Simulation summary

Mn2SnV3(PO4)6 (P1) by r2SCAN+U -> hole effective mass at 2° from [101] 19 m_0
trigonal Mn4Nb2O9 (P-3c1, No. 165) by r2SCAN+U -> pressure derivative of the band gap -26.3 meV/GPa, calculated ∂Eg/∂(ln V) 4.06 eV, calculated hydrostatic deformation potential of the lowest direct gap (dE/d ln V) 4.06 eV, log-log slope of magnetic moment versus volume 0.13, bulk modulus (K) 154 GPa [experiment: bulk modulus 145.9 GPa (powder, high-pressure synchrotron XRD)]
monoclinic C6H7NS (Pc, No. 7) by HSE06 hybrid DFT -> calculated bandgap energy 3.67 eV
rhombohedral KIn2NpI6 (R3, No. 146) by r2SCAN+rVV10 shifted to the HSE06 gap -> ordinary-ray index of refraction at a wavelength of 589 nm 2.13, n (E ∥ c, λ = 589 nm) 2.11
orthorhombic BaLaRh2In4 (Amm2, No. 38) by r2SCAN meta-GGA -> Ba 5p orbital occupancy per atom 5.9, Ba 5p-band center vs. EF (occupied states) -13.53 eV, La 5d orbital occupancy per atom 2.1, La 5d-band center vs. EF (occupied states) -2.63 eV, La 4f orbital occupancy per atom 0.2, La 4f-band center vs. EF (occupied states) -1.74 eV
monoclinic Ti3Au4Zn2 (C2/m, No. 12) by r2SCAN meta-GGA -> mean atomic volume 16.3 Å^3/atom
triclinic C6H4BF3O2 (P-1, No. 2) by r2SCAN+rVV10 shifted to the HSE06 gap -> static refractive index n(0) 1.69, high-frequency relative permittivity 2.85, n at 589 nm 1.73, long-wavelength birefringence 0.377, birefringence at 589 nm 0.420, Abbe value 25
Fr2KYAt6 (Fm-3m) by r2SCAN+rVV10 -> m*_DOS (electrons) 1.1 m_0, electron effective density of states (Nc) at 300 K 3e+19 cm⁻³, energy separation between the two lowest conduction bands 0.00 eV, effective mass of holes 1.3 m_0, hole density-of-states effective mass 5.3 m_0, VB effective density of states at 300 K 3e+20 cm⁻³